DFT results

trigonal GeTi3O8 (space group P312) (uniaxially strained by -4.5% along [0001], zero transverse strain) was studied in HSE06, where its theoretical lowest direct bandgap equals 5.312 eV.
Within HSE06@PBE, triclinic silver lead diphosphate (Ag2PbP2O7) (space group P-1) is found to have a theoretical lowest direct bandgap of 3.789 eV.
rhombohedral Lu4Ti3O12 (space group R-3) (in the La4Ti3O12 lattice) was studied in PW91, where its theoretical lowest direct bandgap equals 2.239 eV.
Within HSE06, rhombohedral SnGe4STe4 (space group R3m) is found to have a theoretical lowest direct bandgap of 1.097 eV.
Within PBE+D3(BJ), A-lanthanum(III) oxide is found to have a theoretical lowest direct bandgap of 3.986 eV. As measured, La2O3 (C-form, Ia-3) has an optical gap of 5.6 eV (film, onset of strong absorption, UV absorption edge).
Within HSE06, cubic BaSrHfTiO6 (space group F-43m) (external pressure of 20 GPa) is found to have a theoretical lowest direct bandgap of 4.282 eV.
tetragonal PbTiO3 (space group P4mm) was studied in GW (G₀W₀@PBE), where its theoretical lowest direct bandgap equals 3.779 eV.
monoclinic BaTiO2S (space group Pm) (under uniaxial strain of -2.4% in the [010] direction) was studied in r²SCAN, where its theoretical lowest direct bandgap equals 2.041 eV.
MgZnTe2 (space group R3m) was studied in PBEsol, where its theoretical lowest direct bandgap equals 1.318 eV.
Within HSE06, MgTiO3 (space group P4mm) is found to have a theoretical lowest direct bandgap of 4.977 eV. In the lab, MgTiO3 (geikielite, R-3) shows a band gap of 3.7 eV.
B8N7P (space group Fmm2) was studied in PBE0@PBE, where its theoretical lowest direct bandgap equals 3.899 eV.
tetragonal PbSn4S5 (space group I4/mmm) (in the PbSn4Se5 lattice) was studied in HSE06 (remark: doubtful: a control may not isolate what it is meant to, or may not be quite as described), where its theoretical lowest direct bandgap equals 0.517 eV.
Within PBE, monoclinic BaPI (space group Cc) (+2.4% biaxial strain in (010), no Poisson relaxation) is found to have a theoretical lowest direct bandgap of 0.344 eV.
rhombohedral InGaS3 (space group R32) (+1.6% (0001) biaxial strain) was studied in vdW-DF-cx, where its theoretical lowest direct bandgap equals 0.508 eV. Experiment gives unstrained InGaS3 (P61) a band gap of 2.73 eV (imaging spectroscopic ellipsometry).
tetragonal bismuthyl iodide was studied in r²SCAN+rVV10, where its theoretical lowest direct bandgap equals 2.156 eV. In the lab, BiOI (P4/nmm) shows a smallest direct gap of 1.94 eV (298 K, optical absorption).
Within HSE06@PBE, Cd3ZnSe4 (space group P-43m) is found to have a theoretical lowest direct bandgap of 1.559 eV.
Within r²SCAN, glaserite-type K3NaCr2O8 (under uniaxial strain of +2% in the [0001] direction) is found to have a theoretical lowest direct bandgap of 3.085 eV.
Within SCAN, WMo2S4Se2 (space group P3m1) is found to have a theoretical lowest direct bandgap of 0.963 eV.
GeSi3O8 (space group P3) (at 1.5 GPa) was studied in PBE, where its theoretical lowest direct bandgap equals 5.001 eV.
Within PBE, α-tungstic oxide (space group P4/nmm) is found to have a theoretical lowest direct bandgap of 0.646 eV. In the lab, WO3 (P21/c) shows a smallest direct gap of 3.5 eV (direct optical gap, photoelectrochemical).
YAlO3 (space group R-3) was studied in AM05, where its theoretical lowest direct bandgap equals 4.820 eV.
B1 potassium hydride was studied in GW (G₀W₀@PBE), where its theoretical lowest direct bandgap equals 6.102 eV.
Within GW (G₀W₀@PBE), trigonal Ga3P2As (space group P3m1) (in the Al3P2As lattice) is found to have a theoretical lowest direct bandgap of 2.099 eV.
Within HSE03, akimotoite (magnesium metasilicate) (space group R-3) is found to have a theoretical lowest direct bandgap of 8.153 eV. When MgSiO3 (enstatite, Pbca) is measured, the band gap is 8.8 eV (300 K, normal-incidence specular reflectance).
Within GFN1-xTB (tight binding), trigonal Mo2SSe3 (space group P-3m1) (-1.6% (0001) biaxial strain) (remark: doubtful: it relaxed to a cell whose proportions differ from the given one's by over 8%) is found to have a theoretical lowest direct bandgap of 1.315 eV.
Within HSE06, trigonal Cd3S2Se (space group P3m1) is found to have a theoretical lowest direct bandgap of 1.806 eV.
hexagonal GaBNP (space group P-6m2) was studied in revPBE+D3(BJ) (remark: doubtful: the gap is so narrow that the bands may be crossed or inverted), where its theoretical lowest direct bandgap equals 0.317 eV.
gamma-CuBr (space group F-43m) was studied in HSE06+D3(BJ), where its theoretical lowest direct bandgap equals 2.130 eV. Measurements on it find a band gap of 3.07 eV (zinc blende, 0 K, direct).
Within PBE+D3(BJ), monoclinic Tl4O3 (space group P21/m) (in the In4O3 lattice) is found to have a theoretical lowest direct bandgap of 0.655 eV.
cubic LiInCo4Se8 (space group F-43m) was studied in r²SCAN, where its theoretical lowest direct bandgap equals 0.866 eV.
Within PBE, BiGaAl2Sb4 (space group P-4m2) (on the lattice of InGaAl2Sb4) (remark: doubtful: the gap is so narrow that the bands may be crossed or inverted) is found to have a theoretical lowest direct bandgap of 0.360 eV.
Within GW (G₀W₀@PBE), monoclinic rubidium hydroxide (RbOH) (space group P21/m) (-0.75% (010) biaxial strain) is found to have a theoretical lowest direct bandgap of 5.917 eV.